At the LAK level, Pb2Cd2S3Se (space group R-3m) (+1.2% shear strain between [1-100] and [0001]) shows a calculated band gap of 1.17 eV.
At the MACE-MPA-0+D3(BJ) (machine-learned potential) level, Ba4Tl3InBiAs3 (space group Cm) shows a shear modulus (VRH average) of 17.86 GPa, a Hill Young's modulus EH of 45.38 GPa, a largest normal-mode wavenumber at the simulation cell's Brillouin-zone center of 131.5 cm-1, an energy relative to the composition-weighted average of Ba4Tl3InAs4 and Ba4Tl3InBi4 in their Cm forms of 11.85 meV/atom, a Poisson's ratio (Hill) of 0.271 and a longitudinal wave speed cL in a polycrystal of 2.878 km s⁻¹.
At the PBEsol level, yttrium indium copper oxide (YInCu2O4) (space group R-3m) (SL with (m, n) = (1, 1)) (remark: doubtful) shows an εs of 9.8.
According to r2SCAN+D3(BJ), Nb4C2SeSTe2 (space group Cm) (+1% biaxial strain parallel to (100)) (remark: without LO-TO splitting) has a highest phonon wavenumber at q = 0 (without LO–TO splitting) of 579 cm-1.
At the PET-OMAD-S (machine-learned potential) level, Ga2PSb (space group Cm) (on the lattice of Ga2AsSb) shows a lowest zone-center optical phonon frequency (negative if imaginary) of 51.30 cm-1.
According to PET-OMAD-S (machine-learned potential), ScYPtGa intermetallic (space group Amm2) has a shear modulus (VRH average) of 28.15 GPa, a Hill Young's modulus EH of 75.70 GPa, a Poisson's ratio (Hill) of 0.345, a longitudinal wave speed cL in a polycrystal of 3.833 km s⁻¹, a polycrystalline transverse sound velocity of 1.865 km s⁻¹ and a Debye temperature from elastic constants of 228.1 K.
According to r2SCAN, YSc2InN4 (space group P4/mmm) (+1% biaxial strain in the (001) plane) has a volume per atom of 12.8 Å^3/atom.
According to MACE-MPA-0 (machine-learned potential), M-YTaO4 (at p = 4.5 GPa) (remark: without LO-TO splitting) has a highest phonon wavenumber at q = 0 (without LO–TO splitting) of 795 cm-1. In experiments on YTaO4 (C2/c) at ambient pressure, the highest zone-centre phonon is 825 cm⁻¹ (powder, Raman at room temperature).
According to PBEsol, rutile-type RuO2 (+3% biaxial strain in (110), no Poisson relaxation) has an electron-phonon coupling constant λ of 0.749 and an electron mean free path λ (300 K) of 4.101 nm.
According to vdW-DF-cx, rubidium potassium gold phosphide (RbK4AuP2) (space group R-3m) has a formation energy of -0.46 eV atom⁻¹.
At the LDA level, RuAu intermetallic (space group P-3m1) shows a density of states N(E) averaged over approximately EF ± 0.2 eV of 0.756 states/eV per atom and a mean Fermi speed of 4.831 10⁵ m/s.
At the PBEsol level, CaLaLuZn intermetallic (space group I4/mmm) shows a formation energy of -0.08 eV atom⁻¹.
At the PBEsol level, LaMgAsO (space group P4/nmm) (remark: doubtful) shows a directional harmonic mean hole mass ⟨1/mh*⟩⁻¹ of 0.426 m_0.
At the r2SCAN level, La2AsO2 (space group I4/mmm) shows a lowest zone-center optical phonon frequency (negative if imaginary) of 75.64 cm-1.
At the MACE-MPA-0 (machine-learned potential) level, strontium gallium silicide (SrGaSi) (space group Pmmm) shows a lowest zone-center optical phonon frequency (negative if imaginary) of 32.62 cm-1.
According to rVV10, Hg4BrCl5I2 (space group Fmm2) has a volume per atom of 31.4 Å^3/atom.
According to vdW-DF2, PtNiCu2 intermetallic (space group P4/mmm) (remark: without LO-TO splitting) has a highest phonon wavenumber at q = 0 (without LO–TO splitting) of 199 cm-1.
At the r2SCAN level, La2CuAgPt4Zn4 (space group P2/m) shows a density of states N(E) averaged over approximately EF ± 0.4 eV of 0.417 states/eV per atom, a largest normal-mode wavenumber at the simulation cell's Brillouin-zone center of 261.7 cm-1 and an energy relative to the composition-weighted average of LaAgPt2Zn2 and LaCuPt2Zn2 in their Cccm forms of 0.025 meV/atom.
At the MACE-MPA-0 (machine-learned potential) level, Cd2Hg2ZnSTe4 (space group Cm) shows a shear modulus (VRH average) of 14.65 GPa, a Hill Young's modulus EH of 38.83 GPa, a largest normal-mode wavenumber at the simulation cell's Brillouin-zone center of 246.6 cm-1, an energy relative to the composition-weighted average of Cd4ZnSTe4 and Hg4ZnSTe4 in their Cm forms of 4.586 meV/atom, a Poisson's ratio (Hill) of 0.326 and a longitudinal wave speed cL in a polycrystal of 3.026 km s⁻¹.
According to PBEsol, K2NaH2F (space group Cm) has a volume per atom of 18.2 Å^3/atom.
According to vdW-DF2, gallium aluminum sulfide (GaAlS2) (space group P-6m2) has a formation energy of -0.98 eV atom⁻¹.
According to HSE06, HfPb2GeO8 (space group Pmmm) has a calculated band gap of 1.47 eV.
According to PBEsol, Sc2GeTe (space group P63/mmc) has a formation energy of -1.10 eV atom⁻¹.
According to PET-OMat-S (machine-learned potential), In3AlAs2Bi2 (space group P3m1) has a shear modulus (VRH average) of 14.63 GPa, a Hill Young's modulus EH of 38.92 GPa, a single-crystal elastic constant C11 of 53.52 GPa, a single-crystal elastic constant C12 of 28.73 GPa, a single-crystal elastic constant C13 of 28.01 GPa and a single-crystal elastic constant C33 of 69.93 GPa.